First-principles data

Q: What does r2SCAN meta-GGA give for orthorhombic CuFe₂Sr₃O₈ [Pmmm]?
A: The magnetic moment is 0.58 μB per atom.

Q: What does r2SCAN meta-GGA give for tetragonal Ga₂Mn [P4/mmm]?
A: The magnetic moment is 0.70 μB per atom.

Task: estimate the r2SCAN meta-GGA result for tetragonal MnNiSrGe₂ [I4̄m2].
Answer: magnetic moment 0.65 μB per atom

Task: estimate the r2SCAN meta-GGA result for triclinic NiK₂CsF₆ [P1̄].
Answer: magnetic moment 0.10 μB per atom

Q: What does r2SCANh give for hexagonal Fe₂SrO₆ [P6₃/mcm] (keeping the SrRu₂O₆ lattice)?
A: The magnetic moment is 0.67 μB per atom.

Task: estimate the HSE06 hybrid DFT result for trigonal MnHgTe₂ [P3m1] (keeping the HgZnTe₂ lattice).
Answer: magnetic moment 1.25 μB per atom

Task: estimate the r2SCAN meta-GGA result for Ti2NbVO8 [P2/m] (+1.5% biaxial strain in the (001) plane, other dimensions held).
Answer: magnetic moment 0.17 μB per atom

Task: estimate the HSE06 hybrid DFT result for H2FeO2 [P-3m1].
Answer: magnetic moment 0.80 μB per atom

Task: estimate the r2SCAN meta-GGA result for rhombohedral Al₃VZr₂ [R3̄m] (alternating spin-up and spin-down (101̄0) planes).
Answer: magnetic moment 0.00 μB per atom

Q: What does HSE06 hybrid DFT give for Mo2Ru7Co3 [Pm] (+4.5% shear strain between [100] and [010])?
A: The magnetic moment is 0.37 μB per atom.

Q: What does DFT (PBEsol) give for tetragonal Co₂PdFe₂Mn [P4mm] (remark: doubtful: it relaxed to a cell whose proportions differ from the given one's by over 8%)?
A: The magnetic moment is 2.09 μB per atom.

Q: What does EV93 give for monoclinic SnZnMn₆ [Pm]?
A: The magnetic moment is 0.06 μB per atom.

Q: What does DFT (PBEsol) give for CoCd [P6/mmm] (spins 120° order)?
A: The magnetic moment is 0.00 μB per atom.

Task: estimate the HSE06+D3 result for triclinic C₁₄H₈Fe₂N₆O₄S₄ [P1̄] (at 8 GPa).
Answer: magnetic moment 0.05 μB per atom

Task: estimate the TASK result for trigonal CrMnTiO₆ [P312] (applied [0001]–[11̄00] shear of +3.6%) (remark: not the ground state).
Answer: magnetic moment 0.56 μB per atom

Q: What does v2-sregTM give for tetragonal Ni₂SrBa₃P₂O₁₂ [P4̄m2]?
A: The magnetic moment is 0.30 μB per atom.

Task: estimate the r2SCAN meta-GGA result for trigonal lanthanum titanium trioxide [P3m1].
Answer: magnetic moment 0.20 μB per atom
When LaTiO3 (phase not stated) is measured, the saturation moment per atom is 0.0014 μB (4.2 K, weak ferromagnet).

Task: estimate the r2SCAN meta-GGA result for tetragonal GaRh₂U₂ [P4/mbm].
Answer: magnetic moment 0.77 μB per atom

Task: estimate the DFT-LDA result for tetragonal CdTi₂Sc₂Sb [I4mm].
Answer: magnetic moment 0.00 μB per atom

Q: What does r2SCAN meta-GGA give for monoclinic NiPt₂Fe₃ [C2/m] (at 3 GPa)?
A: The magnetic moment is 1.74 μB per atom.

Q: What does TM give for CuAl2O4 [Fd-3m] (+1% uniaxial strain along [111])?
A: The magnetic moment is 0.14 μB per atom.

Task: estimate the DFT (PBEsol) result for Sr3Cr2O8 [R-3m] (+1.5% uniaxial strain along [0001], other dimensions held).
Answer: magnetic moment 0.15 μB per atom
In the lab, unstrained Sr3Cr2O8 (monoclinic, orbitally ordered, C2/c) shows a saturation moment per atom of 0.1515 μB (single crystal, in a saturating field, 1.5 K, pulsed high-field magnetisation).

Task: estimate the DFT (PBEsol) result for hexagonal AlPtV [P6₃/mmc] (alternating spin-up and spin-down (101̄0) planes) (remark: doubtful).
Answer: magnetic moment 0.00 μB per atom

Q: What does r2SCAN meta-GGA give for tetragonal CoIr₉Ru₂ [P4/mmm]?
A: The magnetic moment is 0.18 μB per atom.